Calculated properties

[r2SCAN meta-GGA] MoSi (P213, no. 198), (001) surface plane, slab thickness = 9.8 Å: electronic density of states near the Fermi level (within about 0.2 eV) = 0.677 states/eV per atom
[r2SCAN meta-GGA] RuNi (P4/mmm), (110) surface, 7.3 Å film: electronic density of states near the Fermi level (within about 0.2 eV) = 1.594 states/eV per atom
[r2SCAN meta-GGA] CrAu4 (I4/m, no. 87): electronic density of states near the Fermi level (within about 0.2 eV) = 0.387 states/eV per atom, spin polarization P close to the Fermi level = 20.94 %, highest spin magnetic moment among all atomic sites = 3.913 μB; vs expt.: ordered moment = 3.2 μB (Au4X structure, for Cr, literature magnetic measurement)
[DFT (PBEsol)] β-brass (CuZn) (Pm-3m), (110) surface, 10.5 Å film: electronic density of states near the Fermi level (within about 0.2 eV) = 0.305 states/eV per atom
[DFT (PBE)] VReSi4 (C2/m, no. 12), (100) surface plane, slab thickness = 11.5 Å: electronic density of states near the Fermi level (within about 0.2 eV) = 0.522 states/eV per atom
[DFT (PBEsol)] PdAu, (11-20)-oriented slab, ~7 Å thick ({110} of the parent cubic lattice), outermost Pd replaced by Ag: electronic density of states near the Fermi level (within about 0.2 eV) = 0.397 states/eV per atom
[DFT (PBEsol)] HfFeSi (Pnma, no. 62), (010) surface plane, slab thickness = 3.9 Å (remark: doubtful): electronic density of states near the Fermi level (within about 0.2 eV) = 1.069 states/eV per atom
[DFT-LDA] Sr2N (R-3m, no. 166), (11-20) surface plane, slab thickness = 3.8 Å (remark: doubtful: the average over energy may be far from the value at the Fermi level itself, and can even change the other way): electronic density of states near the Fermi level (within about 0.2 eV) = 0.389 states/eV per atom
[optB88-vdW] Hf2ZrSe3Te3 (Cm), sheet, 1 layer: electronic density of states near the Fermi level (within about 0.2 eV) = 0.145 states/eV per atom
[DFT-LDA] omega-phase Hf, (0001) surface plane, slab thickness = 10.1 Å: electronic density of states near the Fermi level (within about 0.2 eV) = 0.826 states/eV per atom
[PW91] Ni2Cu3Al5 (Cm): electronic density of states near the Fermi level (within about 0.2 eV) = 0.285 states/eV per atom
[DFT (PBEsol)] VNiP (F-43m, no. 216), (110) surface plane, slab thickness = 3.8 Å: electronic density of states near the Fermi level (within about 0.2 eV) = 1.274 states/eV per atom, spin polarization P close to the Fermi level = 75.48 %
[DFT (PBE)] ZrTiSi2 (Pmn21, no. 31), (010) surface plane, slab thickness = 13.5 Å: electronic density of states near the Fermi level (within about 0.2 eV) = 0.568 states/eV per atom
[BLYP] InCu3O2 (R-3m, no. 166), (0001) surface plane, slab thickness = 9.7 Å: electronic density of states near the Fermi level (within about 0.2 eV) = 0.043 states/eV per atom
[DFT (PBEsol)] RhCo (R-3m), (10-10) surface, 5.3 Å film: electronic density of states near the Fermi level (within about 0.2 eV) = 1.663 states/eV per atom, spin polarization P close to the Fermi level = -24.90 %, highest spin magnetic moment among all atomic sites = 1.919 μB
[r2SCAN meta-GGA] HfTiN2 (P4/mmm, no. 123): electronic density of states near the Fermi level (within about 0.2 eV) = 0.376 states/eV per atom, average band velocity magnitude at EF = 7.909 10⁵ m/s
[DFT (PBEsol)] Si3C2Ge (I-4m2, no. 119), (100) surface plane, slab thickness = 9.7 Å: electronic density of states near the Fermi level (within about 0.2 eV) = 0.132 states/eV per atom
[DFT (PBE)] CoAgAl (I4mm, no. 107) (remark: doubtful): electronic density of states near the Fermi level (within about 0.2 eV) = 0.486 states/eV per atom
[DFT (PBEsol)] RhPtO4 (Cmmm, no. 65): electronic density of states near the Fermi level (within about 0.2 eV) = 0.649 states/eV per atom
[DFT (PBEsol)] 1T-PtSe2: electronic density of states near the Fermi level (within about 0.2 eV) = 0.256 states/eV per atom
[DFT (PBEsol)] Ni2PAs (P-6m2, no. 187), (11-20) surface plane, slab thickness = 8.7 Å: electronic density of states near the Fermi level (within about 0.2 eV) = 0.556 states/eV per atom
[DFT (PBEsol)] PtCu2 (P21/m, no. 11), (010) surface plane, slab thickness = 4.0 Å: electronic density of states near the Fermi level (within about 0.2 eV) = 0.709 states/eV per atom
[DFT (PBEsol)] AuCuAl4 (I422, no. 97), (100) surface plane, slab thickness = 9.2 Å: electronic density of states near the Fermi level (within about 0.2 eV) = 0.292 states/eV per atom
[r²SCAN+D3(BJ)] HfVS4 (C2/m), sheet, 1 layer: electronic density of states near the Fermi level (within about 0.2 eV) = 0.283 states/eV per atom, spin polarization P close to the Fermi level = 89.74 %, highest spin magnetic moment among all atomic sites = 1.142 μB